First-principles data

Crystal  Symmetry  Case  Method  Remark  Result  lab value
BaNiF6  R-3m  +3% biaxial strain in the (0001) plane  AM05  -  theoretical smallest valence-to-conduction band gap at the same k-point 1.482 eV  -
Nb3TiSi2Sn2  No. 164  ordered, space group P-3m1, 5% unlike pairs  OFR2  doubtful: it includes the strain energy of another functional's geometry  E_form -0.27 eV atom⁻¹  -
Y2FeO4  I4/mmm  -  LDA  -  theoretical band-gap energy 0.00 eV  -
ScVTa2O8  No. 3  -  mBEEF  doubtful: it includes the strain energy of another functional's geometry  E_form -3.17 eV atom⁻¹  -
Cd4HgS2Te3  No. 8  -  MACE-MPA-0 (machine-learned potential)  -  V/N 32.3 Å3/atom  -
ScMnNi4  No. 216  -  SevenNet-0 (machine-learned potential)  without LO-TO splitting  top zone-centre optical mode 352 cm^-1  -
HfNi6Ge6  No. 191  ε_biax = -1.5% in the (0001) plane  r²SCAN  -  out-of-plane strain ε⊥ for the (0001) orientation 0.806 %  -
monoclinic benzene (C6H6)  -  at 2 GPa  r²SCAN+rVV10  -  electron effective mass m* 1.18 m0  -
SnSi2O6  No. 21  ε_biax = -1.2% in the (001) plane  rev-vdW-DF2  -  orientationally averaged effective hole mass (harmonic average) 1.867 m0  -
bcc Y  -  at 2 GPa  TM  -  V/N 31.3 Å3/atom  Y (P63/mmc) at ambient pressure: volume = 33.01 Å³/atom (diffraction)
IrPt3  No. 129  -  PET-OMat-S (machine-learned potential)  -  V/N 15.3 Å3/atom  -
SiH8  No. 119  at 1 GPa  HSE06+D3  -  lowest zone-centre optic mode frequency (negative when imaginary) 79.88 cm^-1  -
BaWO4  No. 141  -  GW (G0W0 from r²SCAN)  -  theoretical band-gap energy 7.09 eV  -
BaCa2NP  P4/mmm  -  OFR2  -  V/N 24.0 Å3/atom  -
In6AlPSb6  No. 44  -  LDA  -  theoretical band-gap energy 0.00 eV  -
FeSi  P6/mmm  -  MACE-MPA-0 (machine-learned potential)  -  V/N 13.2 Å3/atom  -